Calculated properties

HSE06 run on AlGaSb₂(1 1 0) surface (I4̄2d, tetragonal), 17.4 Å thick film finished: calculated band-gap energy = 1.16 eV
HSE06 run on wolframite-type nickel tungstate(0 1 0) surface, 16.9 Å thick film (remark: not the ground state) finished: calculated band-gap energy = 3.59 eV; vs measured: NiWO4 (P2/c): optical gap = 3.0 eV (from a Tauc plot that assumes an indirect gap, at room temperature, by optical absorption, on a platelet of compacted powder)
r²SCAN+rVV10+SOC run on BeSTe₂Zn₂(101̄0) surface (P6₃mc, hexagonal), 10.4 Å thick film finished: calculated band-gap energy = 1.66 eV
PBEsol run on CoSeS (P213), (001) surface, 11.1 Å film finished: calculated band-gap energy = 0.00 eV
HISS run on AgAl₄Ge₂La (R3̄m, rhombohedral) finished: calculated band-gap energy = 0.00 eV
PBEsol run on Nb₂Ta(0 0 1) surface (I4/mmm, tetragonal), 19.7 Å thick film finished: calculated band-gap energy = 0.00 eV
TM run on Hf3Co6B3Si2Ge (Fmm2) finished: calculated band-gap energy = 0.00 eV
sX-LDA run on AtBaBiSr (R3m, rhombohedral) finished: calculated band-gap energy = 1.04 eV